## IrCuAl2 in #67, Cu(Ir)^0, 32-atom cell, from the pure elements
r2SCAN+SOC results
remark: doubtful: it includes the strain energy of another functional's geometry
formation energy E_f: 3.00 eV

## Al2PAs in R3m
GGA-PBEsol results
electron band mass: 0.31 m₀

## Sc2SeTe2 in #187, Se(Te)^0, 35-atom cell, from the pure elements
DFT-LDA results
remark: doubtful: it includes the strain energy of another functional's geometry
formation energy E_f: -0.34 eV

## AlGaCO in Pm
revPBE+D3 results
remark: doubtful: it includes the strain energy of another functional's geometry
formation energy: -0.73 eV per atom

## (100)-oriented Sc2O3 surface in #12, 11.3 Å film
r²SCAN results
E_surf: 1.15 J/m2

## NiSnO2Cl2 in #25, V(Cl)^0 (next to 2 Ni), 24-atom cell
rev-vdW-DF2 results
total magnetic moment per cell: 7.003 μB
maximum site-projected spin moment: 1.487 μB

## (101)-oriented C16 Zr2Fe surface, 8.3 Å film
DFT-LDA results
remark: doubtful: it includes the strain energy of another functional's geometry
E_surf: 2.12 J/m2

## TaNbC in #156, V(Nb)^0, 27-atom cell
GGA-PBE results
mean radial displacement of the defect's first coordination shell (positive outward): 0.082 Å
largest displacement of a host atom: 0.082 Å

## MgTe, (110) thin film, about 12 Å thick, with Se for the outermost Te
GGA-PBEsol results
CBM depth below vacuum: 4.02 eV

## ordered W0.5Mo0.5N in #194, V(Mo)^0, 32-atom cell, from the pure elements
DFT-LDA results
remark: doubtful: it includes the strain energy of another functional's geometry
formation energy E_f: 0.42 eV

## In2AlP2Sb in #107, H(i)^0, 30-atom cell, from the pure elements
GGA-PBE results
formation energy E_f: -0.19 eV

## ordered PdGe0.5Si0.5 in #31
GGA-PBE results
electronic density of states near the Fermi level (within about 0.2 eV): 0.260 states/eV per atom

## ScBiSSeTe, Se(S)^0 (next to 2 Bi and 4 Sc) in a sheet, 20-atom cell
DFT-LDA results
thickness between the outermost atoms: 6.736 Å
mean radial displacement of the defect's first coordination shell (positive outward): 0.051 Å
largest displacement of a host atom: 0.086 Å

## keatite (SiO2), (001) face, 4.6 Å film
GGA-PBEsol results
⟨d_NN⟩: 1.572 Å
film thickness (nucleus to nucleus): 4.170 Å
min. internuclear distance: 1.529 Å

## (100)-oriented Co2NiSi6 surface in #71, 3.8 Å film
GGA-PBE results
electronic density of states near the Fermi level (within about 0.2 eV): 0.524 states/eV per atom

## ordered SrIn0.5Al3.5 in #21
r²SCAN results
formation energy: -0.27 eV per atom

## AlAs, (110) film, about 10 Å thick
HSE06+D3(BJ) results
calculated minimum direct energy gap: 1.953 eV

## ZrSn2S6 in C2/m, sheet, 1 layer
r2SCAN+D3(BJ) results
E_vac − E_VBM: 6.96 eV

## (10-10)-oriented wurtzite AlN surface in #186, 16.2 Å film
GGA-PBEsol results
E_vac − E_VBM: 5.72 eV
experimental value: AlN (P63mc): ionisation energy = 9.5 eV (air-exposed epitaxial film, unchanged after sputter and anneal, synchrotron ARUPS)

## RuCuAl4 in #166
GGA-PBEsol results
formation energy: -0.24 eV per atom

## Ga2AlPSb2 in P3m1, neutral Sb vacancy (next to 3 Al and 1 Ga), 24-atom cell
TPSS results
electronic density of states near the Fermi level (within about 0.4 eV): 0.132 states/eV per atom

## Sn4Ge10SiC in #6
GGA-PBEsol results
cell volume per atom: 23.6 Å³ per atom

## AuAlV2O7 in #5, W(V), 1 in 6
GGA-PBEsol results
total magnetic moment per cell: 1 μB
maximum site-projected spin moment: 0.257 μB

## SnO in #62, freestanding sheet, 1 layer
rVV10 results
cleaving energy: 0.38 J/m2

## ordered Ge0.5Si2.5N4 in #6, S(N) (site 3 of 8), 1 in 16
PBE+D3(BJ) results
calculated widest band gap in the vicinity of the Fermi level: 1.799 eV
calculated highest occupied to lowest unoccupied eigenvalue gap: 0.651 eV

## TaSiC2 in #186, Si(Ta)^0, 32-atom cell, from the pure elements
PET-OMat-S (machine-learned potential) results
formation energy E_f: -0.04 eV

## (101)-oriented ZrGeSb surface in #129, 6.9 Å film
DFT-LDA results
electronic density of states near the Fermi level (within about 0.2 eV): 0.445 states/eV per atom

## ordered PdSi0.75Ge0.25 in #6
GGA-PBEsol results
calculated energy gap: 0.00 eV

## Sc2BC2, (110) film, about 9 Å thick, with Be for the outermost Sc
GGA-PBEsol results
WF: 5.55 eV

## rock-salt PbSe in Fm-3m
SCAN results
G_VRH: 29.95 GPa
Hill Young's modulus E_H: 75.86 GPa
elastic modulus C11: 131.9 GPa
elastic modulus C12: 15.19 GPa
elastic modulus C44: 18.51 GPa
Hill-averaged Poisson ratio: 0.266
experimental value: shear modulus = 26.2 GPa (isotropic average of measured elastic constants), Young's modulus = 64.8 GPa, C11 = 123.7 GPa (rock salt, 298 K), C12 = 19.3 GPa (300 K), C44 = 15.91 GPa (298 K), Poisson's ratio = 0.28

## ScGaN2 in Pmmn, (010) surface, 4.5 Å film
GGA-PBE results
calculated energy gap: 1.79 eV

## 2H-TaS2 in P63/mmc, Br substituting for S, 1 in 16
PBE+D3(BJ) results
lattice parameter a: 3.307 Å
c: 12.15 Å
avg. dopant–NN distance (3 neighbors): 2.685 Å
lattice volume change on a per-atom basis: 1.389 %